Computed values

| Compound | Symmetry | Case | Method | Result | lab value |
|---|---|---|---|---|---|
| hexagonal ScTe | P6₃/mmc | at 1.5 GPa | r2SCAN meta-GGA | a-axis length 4.099 angstrom; cell length c 13.68 angstrom; calculated density 5.761 g cm⁻³; average distance from each atom to its closest neighbor 2.898 angstrom; d_min(Sc–first shell) 2.876 angstrom; maximum first-shell bond length around scandium 2.963 angstrom | ScTe (P63/mmc) at ambient pressure: a = 4.097, c = 13.602 Å (293 K, diffraction); ScTe (hexagonal, P63/mmc) at ambient pressure: density 5.65 g/cm³ (298 K) |
| hexagonal Nb₂NiAl₃ | P6₃/mmc | - | r2SCAN meta-GGA | a-axis length 5.126 angstrom; cell length c 7.795 angstrom; calculated density 6.093 g cm⁻³; average distance from each atom to its closest neighbor 2.571 angstrom | - |
| tetragonal BaYF₅ | P4/mmm | -2.25% biaxial strain in the (001) plane | r2SCAN meta-GGA | a-axis length 3.772 angstrom; cell length c 6.759 angstrom; calculated density 5.547 g cm⁻³; average distance from each atom to its closest neighbor 2.382 angstrom; d_min(F–first shell) 2.268 angstrom; maximum first-shell bond length around fluorine 2.837 angstrom | - |
| rhombohedral TiAs₂S₆ | R3 | - | HSE06+D3 | a-axis length 6.189 angstrom; cell length c 19.89 angstrom; calculated density 2.946 g cm⁻³; average distance from each atom to its closest neighbor 2.192 angstrom; d_min(As–first shell) 2.161 angstrom; maximum first-shell bond length around arsenic 2.346 angstrom | - |
| orthorhombic RhPt₅ | Cmmm | +3% biaxial strain in the (010) plane | r2SCAN meta-GGA | a-axis length 4.031 angstrom; lattice parameter b 11.29 angstrom; cell length c 4.037 angstrom; calculated density 19.50 g cm⁻³; average distance from each atom to its closest neighbor 2.745 angstrom; d_min(Pt–first shell) 2.745 angstrom | - |
| orthorhombic tridymite (SiO₂) | C222₁ | - | HSE06 hybrid DFT | a-axis length 5.028 angstrom; lattice parameter b 8.853 angstrom; cell length c 8.352 angstrom; calculated density 2.147 g cm⁻³; average distance from each atom to its closest neighbor 1.606 angstrom; d_min(O–first shell) 1.602 angstrom | a = 5.034, b = 8.755, c = 8.212 Å (diffraction, on the paper's own axes), density 2.26 g/cm³ (α-tridymite) |
| orthorhombic CaMg₂CdO₄ | Cmmm | +1.5% biaxial strain in the (001) plane | r2SCAN meta-GGA | a-axis length 6.481 angstrom; lattice parameter b 9.211 angstrom; cell length c 3.191 angstrom; calculated density 4.622 g cm⁻³; average distance from each atom to its closest neighbor 2.272 angstrom; d_min(Mg–first shell) 2.274 angstrom | - |
| monoclinic Cd₄Hg₂S₃TeSe₂ | Cm | -3.6% biaxial strain in the (001) plane | r2SCAN meta-GGA | a-axis length 21.53 angstrom; lattice parameter b 4.158 angstrom; cell length c 7.263 angstrom; calculated density 6.294 g cm⁻³; average distance from each atom to its closest neighbor 2.553 angstrom; d_min(Te–first shell) 2.747 angstrom | - |
| YBS3 | C2/m | +1.5% biaxial strain in the (001) plane | HSE06 hybrid DFT | a-axis length 10.89 angstrom; lattice parameter b 8.168 angstrom; cell length c 4.132 angstrom; calculated density 3.544 g cm⁻³; average distance from each atom to its closest neighbor 2.092 angstrom; d_min(Y–first shell) 2.777 angstrom | - |
| tetragonal Cr₂Mn₃Al | P4/mmm | -1.5% biaxial strain in the (001) plane | r2SCAN meta-GGA | a-axis length 2.767 angstrom; cell length c 8.617 angstrom; calculated density 7.446 g cm⁻³; average distance from each atom to its closest neighbor 2.380 angstrom; d_min(Cr–first shell) 2.330 angstrom; maximum first-shell bond length around chromium 2.436 angstrom | - |
| orthorhombic Ta₂Mn₂Ir₃Rh | Fmmm | - | r2SCAN meta-GGA | a-axis length 7.214 angstrom; lattice parameter b 8.121 angstrom; cell length c 8.126 angstrom; calculated density 16.06 g cm⁻³; average distance from each atom to its closest neighbor 2.716 angstrom | - |
| monoclinic LaZnIn₂ | C2/m | - | r2SCAN meta-GGA | a-axis length 6.541 angstrom; lattice parameter b 6.556 angstrom; cell length c 4.716 angstrom; calculated density 7.125 g cm⁻³; average distance from each atom to its closest neighbor 3.271 angstrom; average distance between La and its 12 nearest neighbours 3.295 angstrom | - |
| monoclinic Cd₂HfO₄ | C2/m | +2.25% biaxial strain in the (001) plane | HSE06 hybrid DFT | a-axis length 11.66 angstrom; lattice parameter b 3.383 angstrom; cell length c 5.627 angstrom; calculated density 7.525 g cm⁻³; average distance from each atom to its closest neighbor 2.089 angstrom; d_min(O–first shell) 2.068 angstrom | - |
| rhombohedral Ge₃C | R3̄m | +0.8% biaxial strain in the (0001) plane | r2SCAN meta-GGA | a-axis length 3.670 angstrom; cell length c 36.03 angstrom; calculated density 5.450 g cm⁻³; average distance from each atom to its closest neighbor 2.131 angstrom; d_min(C–first shell) 1.992 angstrom; maximum first-shell bond length around carbon 2.200 angstrom | - |
| orthorhombic Si₄GeSn₃ | Cmm2 | - | r2SCAN meta-GGA | a-axis length 8.243 angstrom; lattice parameter b 8.350 angstrom; cell length c 5.934 angstrom; calculated density 4.400 g cm⁻³; average distance from each atom to its closest neighbor 2.490 angstrom | - |
| monoclinic PdTa₂S₄Se₂ | C2/m | - | r2SCAN+D3(BJ) | a-axis length 12.15 angstrom; lattice parameter b 3.302 angstrom; cell length c 9.980 angstrom; calculated density 6.887 g cm⁻³; average distance from each atom to its closest neighbor 2.424 angstrom; conventional-cell β 114.7 deg | - |